DFT results

1. MoK2F6 (P-3m1, trigonal): r2SCAN+U (remark: the magnetic order is undecided) magnetic moment 0.22 μB/atom
2. AgNaCs2Cl6 (Fm-3m, cubic): hybrid DFT (HSE06) maximum local magnetic moment 0.64 Bohr magnetons, saturation magnetic polarisation J_s 0.00 T, energy by which FM order is favored over the best competing order -23 meV per magnetic atom
3. Ir2KO6 (Fd-3m, cubic): DFT (PBE) formation energy from the elements -0.92 eV atom⁻¹
4. beta-Mn2V2O7 (C2/m): DFT (PBE) volume per atom 12.6 Å³ per atom [measured: volume 12.85 Å³/atom (diffraction)]
5. Al6Zn3Ag3Zr4 (R32, rhombohedral), no spin: DFT (r2SCAN) mass density 6.27 g cm⁻³, cohesive energy 3.95 eV atom⁻¹, density of states at the Fermi energy 0.43 per eV per atom
6. CsCd4As3 (P4/mmm): DFT (r2SCAN) magnetic moment 0.00 μB/atom
7. CaAlSiN3 (Cc): r2SCAN+U ΔSCF estimate predicted position of the Eu(II) 5d state below the host CB edge 0.66 eV
8. PdZr3 (I-42m, tetragonal): DFT (r2SCAN) K_0 113 GPa